Task: estimate the r²SCAN result for B4 V3 (space group Immm, orthorhombic) (under biaxial strain of +1.6% in the (001) plane).
Answer: cell volume per atom 9 Å^3/atom
In the lab, unstrained B4 V3 (Immm) shows a volume of 8.62 Å³/atom (295 K, diffraction).

Q: What does PBEsol give for Ba2ZrTiO6 (space group P4/mmm) (+3% uniaxial strain along [110])?
A: The cell volume per atom is 14 Å^3/atom.

Task: estimate the r²SCAN result for Ni1 Pd1 Si1 (space group P-62m, hexagonal).
Answer: cell volume per atom 12 Å^3/atom

Q: What does PBE+D3(BJ) give for Ga1 In1 S1 Se1 (space group P3m1, trigonal) (under biaxial strain of +3.6% in the (0001) plane)?
A: The cell volume per atom is 26 Å^3/atom.

Task: estimate the PBE result for thiospinel CuTi2S4.
Answer: cell volume per atom 18 Å^3/atom
In the lab, it shows a volume of 17.89 Å³/atom (293 K, diffraction).

Task: estimate the PBEsol result for Sn2ZrTiO6 (space group Pmm2) (+1.5% uniaxial strain along [010]).
Answer: cell volume per atom 14 Å^3/atom

Task: estimate the LDA result for Cd3 Hg2 Te5 (space group I-4m2, tetragonal).
Answer: cell volume per atom 33 Å^3/atom

Task: estimate the PET-MAD-S 1.6 (machine-learned potential) result for As1 Bi1 Cd5 P2 Zn1 (space group Amm2, orthorhombic).
Answer: cell volume per atom 26 Å^3/atom